First-principles data

monoclinic magnesium tungstate
functional: PBE+D3
atomic volume: 11 Å³ per atom
measured: volume 10.98 Å³/atom (diffraction)

tetragonal Ga4Pb4GeS12 in P-421c
functional: HSE06+D3
atomic volume: 23 Å³ per atom
measured: volume 23.43 Å³/atom (293 K, diffraction)

monoclinic potassium lead chloride in P21/c
functional: MS2
remark: it relaxed far from the starting structure
atomic volume: 28 Å³ per atom
measured: volume 27.44 Å³/atom (diffraction)

orthorhombic PbVO5SeF in Pbca
functional: PBE
atomic volume: 15 Å³ per atom
measured: volume 14.46 Å³/atom (293 K, diffraction)

tetragonal zirconium silicon sulfide in P4/nmm
functional: vdW-DF-cx
atomic volume: 17 Å³ per atom
measured: volume 16.95 Å³/atom (diffraction)

CsBiGeS4 in P21/c
functional: r2SCAN
atomic volume: 30 Å³ per atom
measured: volume 28.72 Å³/atom (153 K, diffraction)

ErSi2 in P6/mmm
functional: PBE+D3
atomic volume: 18 Å³ per atom

Ca4PrO(BO3)3 in Cm
functional: r2SCAN+D4
atomic volume: 13 Å³ per atom
measured: volume 13.05 Å³/atom (296 K, diffraction)

γ-InSe in R3m
functional: PBE
atomic volume: 34 Å³ per atom

GdIr2 in Fd-3m
functional: LAK
atomic volume: 19 Å³ per atom
measured: volume 17.93 Å³/atom (diffraction)

beta-barium orthotitanate
functional: HSE06+D3
atomic volume: 17 Å³ per atom
measured: volume 17.61 Å³/atom (diffraction)

CrB-type YSi in Cmcm
functional: PBE
atomic volume: 22 Å³ per atom

MoSi2-type Al2Os
functional: r2SCAN
atomic volume: 14 Å³ per atom

orthorhombic RbSb in P212121
functional: r2SCAN+D4
atomic volume: 43 Å³ per atom
measured: volume 42.17 Å³/atom (diffraction)

IrGe in Pnma
functional: B3LYP
atomic volume: 16 Å³ per atom
measured: volume 15.37 Å³/atom (diffraction)

AlB2-type LuB2 in P6/mmm
functional: r2SCAN
atomic volume: 11 Å³ per atom
measured: volume 11.26 Å³/atom (diffraction)

β-GaNi
functional: PBEsol
atomic volume: 12 Å³ per atom
measured: volume 12.09 Å³/atom (diffraction)

Fe2CoGa in F-43m
functional: HSEsol
atomic volume: 12 Å³ per atom
measured: Fe2CoGa (Fm-3m): volume 11.99 Å³/atom (diffraction)

half-Heusler SnPtMn
functional: PBE
atomic volume: 20 Å³ per atom
measured: volume 20.47 Å³/atom (diffraction)

orthorhombic SnGaKSe4 in I222
functional: r2SCAN+rVV10
atomic volume: 30 Å³ per atom

tetragonal Ti2Na2As2O in I4/mmm
functional: vdW-DF-cx
atomic volume: 18 Å³ per atom

monoclinic LaCsP4O12 in P21
functional: r2SCAN+D3
atomic volume: 16 Å³ per atom
measured: volume 16.23 Å³/atom (293 K, diffraction)

orthorhombic KYTe2O6 in Pnma
functional: vdW-DF3-opt2
atomic volume: 17 Å³ per atom
measured: volume 17.39 Å³/atom (298 K, diffraction)

B3 aluminum phosphide
functional: r2SCANh
atomic volume: 21 Å³ per atom